Q: What does r²SCAN give for rock-salt CsBr (Fm-3m) (-3% biaxial strain in the (001) plane)?
A: The E(ε) − E(0) is 10.40 meV atom⁻¹ and the direction-averaged in-plane stress σip (positive for tension) is -1.213 GPa.

Experiment gives Au (Fm-3m) a C44 of 42 GPa (fcc), a Poisson's ratio of 0.42 (hard drawn), a longitudinal speed of sound of 3240 m/s, or 3.24 km/s (293 K, hard drawn), a transverse speed of sound of 1.2 km/s (polycrystal, 295 K) and a Debye temperature of 162 K (calorimetric, limit T to 0 K).
Task: estimate the LDA result for Au.
Answer: elastic constant C44 47.64 GPa, ν_VRH 0.427, longitudinal wave velocity of the polycrystalline aggregate 3.317 km/s, polycrystalline shear wave velocity 1.186 km/s and Debye characteristic temperature from elastic data 156.7 K

Q: What does PBE give for a 2D sheet of WReO₆ (at the lattice parameters of WMoO₆) (remark: doubtful)?
A: The workfunction is 6.70 eV.

As measured, HfO2 (P21/c) has a band gap of 5.9 eV.
Task: estimate the PBE result for monoclinic HfO2 (P21/c).
Answer: theoretical band gap Eg 4.15 eV

Q: What does PBE give for tetragonal Ba₂TiTaO₆ (P4/mmm, tetragonal) (biaxial ε∥ = +2%, (001) plane)?
A: The ε⊥ (normal to the (001) plane) is -1.271 %.

Q: What does SevenNet-0 (machine-learned potential) give for rhombohedral RbZn₂BO₃Cl₂ (R32, rhombohedral) (remark: without LO-TO splitting)?
A: The highest optical phonon frequency at Γ is 1211 cm-1.

Task: estimate the PBE result for cubic LiZnF₃ (Pm-3m, cubic) (remark: doubtful).
Answer: mean high-frequency relative permittivity 3.903 and static refractive index n(0) averaged over directions 1.976

Q: What does r2SCAN+rVV10 give for monoclinic ZrPdS₄ (P2/m, monoclinic) (biaxial ε∥ = +1.2%, (100) plane)?
A: The E(ε) − E(0) is 2.510 meV atom⁻¹ and the direction-averaged in-plane stress σip (positive for tension) is 1.619 GPa.

In the lab, unstrained AgGaSe2 (I-42d) shows a volume of 24.42 Å³/atom (diffraction).
Task: estimate the PBEsol result for chalcopyrite AgGaSe₂ (I-42d, tetragonal) (+0.8% uniaxial deformation along [100]).
Answer: volume 24.5 Å³ per atom

Task: estimate the PBEsol result for La5Pb3Cl (P63/mcm).
Answer: formation enthalpy -0.97 eV/atom

Task: estimate the PBEsol result for InAlN2 (P3m1) (remark: without LO-TO splitting).
Answer: highest optical phonon frequency at Γ 707 cm-1

Task: estimate the PET-MAD-S 1.6 (machine-learned potential) result for a 2D sheet of SbP (remark: doubtful: it relaxed to a cell whose proportions differ from the given one's by over 8%).
Answer: formation enthalpy 0.14 eV/atom

Task: estimate the PBE+D3(BJ) result for romarchite (SnO) (biaxial ε∥ = +3.6%, (001) plane).
Answer: lowest ω_opt(Γ) (< 0 if imaginary) 100.5 cm-1

Task: estimate the GFN1-xTB (tight binding) result for hexagonal NbW₃Se₈ (P-6m2, hexagonal).
Answer: lowest ω_opt(Γ) (< 0 if imaginary) 12.11 cm-1

Q: What does LDA give for hexagonal TiAl (P-6m2, hexagonal)?
A: The D(E) averaged from about 0.2 eV below to about 0.2 eV above EF is 1.208 states/eV per atom, the Fermi-surface average of vF is 3.020 10⁵ m/s, the largest single-site spin moment (m_max) is 0.000 μB and the ΔE relative to the CuPt-type structure is -62.40 meV atom⁻¹.

Q: What does PBE give for rhombohedral ordered Mg₀.₂₅Zn₀.₇₅O (R3m, rhombohedral)?
A: The direction-averaged hole mass mh (harmonic mean) is 0.578 m_e.